First-principles data

Ag6Si2O7 (No. 13), -1.5% uniaxial strain along [010] by r²SCAN → average volume per atom 13 Å³ per atom; vs measured: unstrained Ag6Si2O7 (P2/c): volume = 13.57 Å³/atom (diffraction)
CoZn13 (C2/m) by MACE-MPA-0 (machine-learned potential) → average volume per atom 14 Å³ per atom; vs measured: volume = 14.32 Å³/atom (diffraction)
ZrTaV6 intermetallic (No. 38) by r2SCAN+SOC → average volume per atom 15 Å³ per atom
CuNpSbO (No. 129) by MACE-MPA-0 (machine-learned potential) → average volume per atom 18 Å³ per atom
Ti2Sr2Sb2OF2 (No. 139) by r2SCAN+SOC → average volume per atom 20 Å³ per atom
ordered Hf2.5Ti0.5C2N (No. 12) by BEEF-vdW → average volume per atom 12 Å³ per atom
MnFe5Ga4 intermetallic (No. 123) by GGA-PBEsol → average volume per atom 11 Å³ per atom
HfBi2 intermetallic (No. 62) by MACE-MPA-0 (machine-learned potential) → average volume per atom 27 Å³ per atom
HfMoCN (R3m) by PET-MAD-S 1.6 (machine-learned potential) → average volume per atom 11 Å³ per atom
ZrTa7 (P4/mmm) by MACE-MPA-0 (machine-learned potential) → average volume per atom 19 Å³ per atom
ordered Cs2Cd0.5Zn0.5Ge (No. 12) by r²SCAN → average volume per atom 40 Å³ per atom
FeCuAs2O6 (R3) by GGA-PBEsol → average volume per atom 12 Å³ per atom
In3BN4 (No. 166), at 6 GPa by r²SCAN → average volume per atom 11 Å³ per atom
Ni2B (I4/mcm), -0.5% uniaxial strain along [001] by GGA-PBEsol → average volume per atom 8 Å³ per atom; vs measured: unstrained Ni2B (I4/mcm): volume = 8.82 Å³/atom (diffraction)
TiMoCo6 (P-6m2), at 4 GPa by GGA-PBEsol → average volume per atom 11 Å³ per atom
Sr2TaNbN2O4 (P4cc), at 5 GPa by GGA-PBEsol → average volume per atom 13 Å³ per atom